Q: What does DFT-PBEsol give for Sn2Ge5Si (I-42m) (-1% biaxial strain in the (001) plane)?
A: The strain energy per atom is 1.857 meV/atom and the mean in-plane stress (negative in compression) is -1.123 GPa.

Task: estimate the SevenNet-0 (machine-learned potential) result for NbMo (Cmmm).
Answer: atomic volume 17.0 A^3/atom

Task: estimate the GW (G0W0 from PBE) result for rock salt boron nitride.
Answer: calculated electronic band gap 1.66 eV
When BN (h-BN, P63/mmc) is measured, the band gap is 5.9 eV (approximate).

Q: What does DFT (r2SCAN) give for LiBiO2 (P4mm)?
A: The electron effective mass is 0.42 mₑ.

Task: estimate the DFT (LDA) result for MgHgCl4 (P-4m2) (at 1 GPa).
Answer: calculated electronic band gap 2.00 eV

Q: What does DFT-PBE give for osmium monosilicide (P2_13) (at the lattice parameters of FeSi)?
A: The avg. NN distance r_NN is 2.310 Å and the mean distance d_avg of the 13 nearest atoms from the Os site is 2.545 Å.

Task: estimate the SevenNet-0 (machine-learned potential) result for Nb2S5 (I4/mmm).
Answer: isotropic shear modulus μ (Hill approximation) 20.24 GPa, Hill Young's modulus E_H 55.20 GPa, C11 118.9 GPa, C12 81.10 GPa, C13 52.21 GPa and C33 62.47 GPa

Q: What does DFT-PBEsol give for TaSiC2 (P3m1) (+1.5% (0001) biaxial strain)?
A: The calculated electronic band gap is 0.00 eV.

Task: estimate the PET-OMat-S (machine-learned potential) result for alpha-trigermanium tetranitride (-0.5% (0001) biaxial strain).
Answer: strain energy per atom 0.684 meV/atom and mean in-plane stress (negative in compression) -1.718 GPa

Q: What does PET-OMat-S+D3(BJ) (machine-learned potential) give for silver copper selenide (Cmcm) (pressure: 10 GPa)?
A: The atomic volume is 14.9 A^3/atom.
In experiments on AgCuSe (Pmmn) at ambient pressure, the volume is 17.57 Å³/atom (diffraction).

Q: What does rev-vdW-DF2 give for ScBN2 (P-3m1)?
A: The atomic volume is 9.9 A^3/atom.

Q: What does BLYP give for InGaScAlO6 (Cm)?
A: The electron effective mass is 0.34 mₑ.

Task: estimate the GFN1-xTB (tight binding) result for Al2PAs (R3m).
Answer: bulk modulus 69 GPa

Task: estimate the DFT-PBEsol result for bcc elemental iron.
Answer: atomic volume 10.9 A^3/atom
Experiment gives it a volume of 11.76 Å³/atom (298 K, diffraction).

Q: What does PBE+D3(BJ) give for Hf3Sn2Se6Te4 (P3m1) (on the lattice of Hf3Ti2Se6Te4)?
A: The avg. NN distance r_NN is 2.738 Å and the mean distance d_avg of the 6 nearest atoms from the Sn site is 2.846 Å.

Q: What does DFT-PBEsol give for Ti3Fe5 (Im-3m) (-2% (001) biaxial strain) (remark: doubtful)?
A: The strain energy per atom is 12.72 meV/atom.